Computed values

TaScO<sub>4</sub> (space group P2<sub>1</sub>/c); DFT (PBEsol); bulk modulus 208 GPa
Ir5Pt3 (space group P4/mmm), at 2.5 GPa; DFT (PBEsol); theoretical band gap 0.00 eV
MgZnTl2F6 (space group Fm-3m); DFT (PBEsol); energy of formation -2.44 eV/atom
IrTaSi (space group F-43m); DFT (PBEsol) (remark: without LO-TO splitting); top optical phonon 287 cm-1
Co3NiAl4 (space group Im-3m); MACE-MPA-0 (machine-learned potential); energy of formation -0.61 eV/atom
KLa2FeO6 (space group R-3); r2SCAN meta-GGA; mean electron mass 2.10 m_e
Fe3CoB2 (space group Fmm2); MACE-MPA-0 (machine-learned potential); energy of formation -0.30 eV/atom
CdAg<sub>2</sub>GeSeSTe<sub>2</sub> (space group Cm); MACE-MPA-0 (machine-learned potential); energy of formation -0.25 eV/atom
MnSrF<sub>6</sub> (space group R-3m); HSE06 hybrid DFT; largest spin moment on one atom 2.650 μB
RhMnTiSi (space group F-43m); PBEsol+SOC; mean electron mass 0.57 m_e
TiRuAl2 (space group F-43m); vdW-DF-cx (remark: doubtful: it includes the strain energy of another functional's geometry); energy of formation -0.55 eV/atom
scheelite-type VScO<sub>4</sub>, +0.75% biaxial strain parallel to (001); GW (G0W0 from r²SCAN); theoretical smallest direct gap 4.057 eV; vs observed: unstrained VScO4 (I41/amd): optical gap = 3.49 eV (77 K, lowest band of the luminescence excitation spectrum)